## chromium indium oxide CrInO4 (space group P-3m1), on the lattice of MoInO4
DFT-PBEsol results
remark: doubtful
me*: 3.00 mₑ

## Zr2VAu intermetallic (space group P4/mmm)
DFT-r2SCAN results
K0: 134 GPa

## Cs2SeI6 (space group Fm-3m)
DFT-r2SCAN results
remark: doubtful
hole effective mass mh* harmonically averaged over directions: 0.868 mₑ

## KRhGeS4 (space group Imma)
DFT-PBEsol results
volume per atom: 20.8 A^3/atom

## europium nickel germanide EuNiGe3 (space group I4mm)
DFT-r2SCAN results
net magnetization: 1.35 Bohr magnetons per atom
observed: saturation moment per atom = 1.4 μB (BaNiSn3-type tetragonal, single crystal, in a saturating field, 1.8 K, single-crystal magnetisation)

## lead magnesium tin selenide Pb3MgSnSe5 (space group R3m)
DFT-r2SCAN results
calculated electronic band gap: 0.36 eV

## samarium tin oxide SmSnO (space group P4/nmm), on the lattice of LuSnO
DFT-r2SCAN results
net magnetization: 1.71 Bohr magnetons per atom

## Ag3InP2O8 (space group C2/m), -1.5% biaxial strain in the (001) plane
DSH results
calculated lowest direct band-gap energy E_dir: 4.751 eV

## niobium cobalt tin antimonide Nb8Co4SnSb3 (space group Cm), -3.6% biaxial strain in the (100) plane, other dimensions held
MACE-MPA-0 (machine-learned potential) results
energy relative to the unstrained structure: 60.16 meV/atom
mean biaxial stress (tension positive): -17.18 GPa

## Pb7SSe4Te2 (space group R-3m), +1.6% uniaxial strain along [11-20]
DFT-r2SCAN results
volume per atom: 30.7 A^3/atom

## C16H4Br4N4 (space group P-1), +2.4% biaxial strain in the (100) plane
HSE06+D3 results
largest Br–ligand distance in the first coordination shell: 1.874 angstrom
perpendicular strain ε⊥ along the (100) normal: -2.756 %

## HfScAl intermetallic (space group P63/mmc)
DFT-PBEsol results
volume per atom: 19.8 A^3/atom

## GdMnSi (space group P4/nmm), +1% biaxial strain in the (100) plane
DFT-r2SCAN results
net magnetization: 3.22 Bohr magnetons per atom
observed: unstrained GdMnSi (P4/nmm): saturation moment per atom = 1.667 μB (magnetisation)

## Mn4Ni5 intermetallic (space group I4/mmm), +3% biaxial strain in the (001) plane
DFT-r2SCAN results
remark: not the ground state
net magnetization: 2.02 Bohr magnetons per atom

## neptunium silicide NpSi3 (space group P4/mmm), +2.4% biaxial strain in the (001) plane
PBEsol+D3(BJ) results
average DOS within approximately ±0.4 eV of the Fermi level: 1.106 states/eV per atom
largest local spin magnetic moment μ_spin: 2.131 μ_B
energy relative to the unstrained structure: 16.01 meV/atom
mean biaxial stress (tension positive): 6.658 GPa

## Lu6O3N2 (space group C2/m), +1.5% biaxial strain in the (100) plane
r2SCAN+SOC results
average DOS within approximately ±0.4 eV of the Fermi level: 0.337 states/eV per atom

## Heusler MnCo2Si, -1.2% biaxial strain in the (001) plane
DFT-r2SCAN results
volume per atom: 10.8 A^3/atom
observed: unstrained MnCo2Si (Fm-3m): volume = 11.09 Å³/atom (diffraction)

## Sr3Mg3In2Ga (space group P-62m)
SOGGA results
volume per atom: 28.6 A^3/atom

## rock-salt HgSe, started as I4/mmm
optB88-vdW results
volume per atom: 24.9 A^3/atom
observed: HgSe (F-43m): volume = 28.07 Å³/atom (diffraction)

## AlB2-type MgB2
PBEsol+SOC results
calculated electronic band gap: 0.00 eV
observed: band gap = 0 eV (a metal, no gap)

## 36H-SiC, -0.75% biaxial strain in the (0001) plane
SG4 results
calculated lowest direct band-gap energy E_dir: 2.740 eV
observed: unstrained SiC (cubic, F-43m): smallest direct gap = 6.0 eV (300 K)

## yttrium copper sulfide Y2Cu2S (space group P-6m2)
DFT-HSE06 results
volume per atom: 20.6 A^3/atom

## Rh3Co intermetallic (space group P63/mmc)
DFT-PBEsol results
remark: doubtful
E_f: 0.05 eV atom⁻¹

## ordered Cd0.8Zn0.2S0.6Te0.4 (space group Cm)
Stillinger-Weber (force field) results
arithmetic mean of the Voigt and Reuss shear moduli: 31.45 GPa
E_Hill: 79.80 GPa
Poisson's ratio from the Hill-averaged bulk and shear moduli: 0.269
isotropic aggregate VP: 4.334 km s⁻¹
S-wave velocity of the polycrystalline material: 2.437 km s⁻¹
elastic Debye temperature θD: 268.5 K